compound & symmetry & case & functional & remark & result & experiment \\
\hline
CrSi$_{2}$ & Fddd, orthorhombic & - & r2SCAN meta-GGA & - & formation energy -0.2 eV per atom & CrSi2 (P6222): formation enthalpy = -23.1 kcal/mol, or -0.334 eV/atom (298 K) \\
MnFe$_{2}$Pd & P4mm, tetragonal & - & r2SCAN meta-GGA & - & density 8.45 g/cm³; energy above competing phases 128 meV/atom; cohesive energy 4.31 eV/atom; states at Fermi level 0.52 per eV per atom & - \\
perovskite YGaO$_{3}$ & - & spin-paired calculation & r2SCAN meta-GGA & - & formation energy -3.0 eV per atom & - \\
FePd6Au & C2/m & - & r2SCAN meta-GGA & - & bulk modulus 180 GPa & - \\
PdSc$_{2}$O$_{4}$ & I4/mmm, tetragonal & - & r2SCAN meta-GGA & - & volume 12 Å³ per atom & - \\
MgTcCN & R3m, rhombohedral & - & HSE06 hybrid DFT & - & calculated least direct gap 2.36 eV & - \\
MoN & Cmc2$_{1}$, orthorhombic & - & r2SCAN meta-GGA & - & density 9.07 g/cm³; cohesive energy 5.73 eV/atom; states at Fermi level 0.347 per eV per atom & MoN (hexagonal): density = 9.18 g/cm³ (theoretical density) \\
RhSiSb & P4/nmm & - & r2SCAN+rVV10 & - & formation energy -0.3 eV per atom & - \\
Pu$_{5}$AgHg$_{2}$ & Cmmm, orthorhombic & - & r2SCAN meta-GGA & - & volume 26 Å³ per atom & - \\
ScCrO$_{3}$ & Pnma, orthorhombic & - & HSE06 hybrid DFT & - & mean altermagnetic splitting in HSE06 0.024 eV & - \\
Li$_{2}$HfTeO$_{6}$ & Pnn2, orthorhombic & - & HSE06 hybrid DFT & - & calculated band gap 5.3 eV & Li2HfTeO6 (R3): band gap = 3.98 eV (powder) \\
AgPtSe$_{2}$ & C2/m, monoclinic & - & r2SCAN+rVV10 & - & formation energy -0.3 eV per atom & - \\
Ti$_{3}$MnFe$_{2}$N & Fd$\bar{3}$m, cubic & - & r2SCAN meta-GGA & - & shear modulus 117 GPa; Young's modulus 282 GPa & - \\
K$_{2}$CuP & Cmcm, orthorhombic & (100) surface & r2SCAN+rVV10 & - & ionization energy 1.6 eV & - \\
Sr$_{4}$ZrN$_{4}$ & P2$_{1}$/c, monoclinic & spin-paired calculation & r2SCAN meta-GGA & - & volume 20 Å³ per atom & - \\
CaCo$_{2}$N$_{2}$ & P$\bar{3}$m1, trigonal & - & r2SCAN meta-GGA & - & shear modulus 81 GPa; Young's modulus 202 GPa & - \\
Hg3AuSi2OF13 & P1 & - & HSEsol & - & magnetic moment 0.0 μB per atom & - \\
cubic AlF$_{3}$ & - & - & r2SCAN meta-GGA & - & magnetic moment 0.0 μB per atom & - \\
ScB & Cmcm, orthorhombic & - & r2SCAN meta-GGA & the magnetic order is undecided & magnetic moment 0.1 μB per atom & - \\
Ba$_{2}$V$_{3}$MoO$_{4}$F$_{17}$ & P1, triclinic & - & HSE06 hybrid DFT & - & volume 21 Å³ per atom & - \\
Co$_{4}$GaGe$_{3}$ & R3, rhombohedral & (10$\bar{1}$1) surface & r2SCAN meta-GGA & - & surface energy 1.4 J/m² & - \\
VFe & Fd-3m & - & OFR2 & - & calculated band gap 0.0 eV & - \\
Al$_{2}$NbWO$_{4}$Cl$_{8}$ & C2/m, monoclinic & - & r2SCAN+U+rVV10 & - & shear modulus 32 GPa; Young's modulus 78 GPa & - \\
ThZr$_{2}$Fe$_{9}$ & R$\bar{3}$m, rhombohedral & (01$\bar{1}$2) surface & r2SCAN meta-GGA & - & work function 3.9 eV & - \\
Pb$_{2}$ZrO$_{5}$ & I4/mmm, tetragonal & - & r2SCAN+rVV10 & - & magnetic moment 0.0 μB per atom & - \\
V$_{4}$MnCo$_{3}$ & Im$\bar{3}$m, cubic & - & r2SCAN meta-GGA & - & formation energy -0.1 eV per atom & - \\
BiCu$_{3}$O$_{4}$ & Pmmn, orthorhombic & - & r2SCAN+rVV10 & - & calculated band gap 0.2 eV & - \\
Ti$_{3}$CrAl$_{2}$N$_{2}$ & P6$_{3}$/mmc, hexagonal & double counting: following, bands: pbesol, kelvin: 600 & PBEsol+DMFT at 600 K, paramagnetic & - & paramagnet's gap by DMFT 0.0 eV; lasting local moment by DMFT 1.96 μB; instantaneous local moment by DMFT 2.72 μB & - \\
hexagonal FeNiGe & - & - & r2SCAN meta-GGA & - & calculated band gap 0.0 eV & - \\
ScAl$_{3}$O$_{6}$ & R3, rhombohedral & - & r2SCAN meta-GGA & - & density 4.00 g/cm³; energy above competing phases 56 meV/atom; cohesive energy 6.57 eV/atom & - \\
ZrTiO3 & P212121 & - & r2SCAN+U & - & formation energy -3.3 eV per atom & - \\
Bi$_{2}$CoSnO$_{6}$ & C2/c, monoclinic & - & r2SCAN+U+rVV10 & - & calculated band gap 2.5 eV & - \\